* TiSi (titanium monosilicide) (Cmmm, No. 65), (010)-oriented surface, thickness t = 8.3 Å: r2SCAN work function Φ 3.52 eV
* Ba3As2P (P-62m), neutral H interstitial, 36-atom cell: r2SCAN maximum host-atom displacement 0.171 angstrom
* Cd5SSeTe3 (Cm), (010) surface, 8.9 Å film: Stillinger-Weber (force field) surface energy 0.65 J m-2
* BaAl2Ga2O7 (P6_3/m, No. 176): MACE-MPA-0 (machine-learned potential) shear modulus (VRH average) 67.02 GPa, polycrystalline Young's modulus (Hill) 173.2 GPa, second-order elastic constant C11 219.4 GPa, second-order elastic constant C12 110.0 GPa, second-order elastic constant C13 77.31 GPa, second-order elastic constant C33 287.1 GPa
* Sc5Fe (C2/m, No. 12): PBEsol density of states within about 0.2 eV of the Fermi energy 1.227 states/eV per atom
* Sc8As4S3 (C2/m, No. 12), neutral As_{S} (site 1 of 2), supercell size: 30 atoms, reference: pure elements: PET-MAD-S 1.6 (machine-learned potential) formation energy E_f 1.24 eV
* V (vanadium) (Pm-3n, No. 223): MS-PBEl computed energy band gap 0.00 eV; vs observed: V (Im-3m): band gap = 0 eV (a metal, no gap)
* CrIr2Rh (Ama2, No. 40), Pd_{Rh}, 1 in every 8 substituted: PBEsol substitution energy 0.61 eV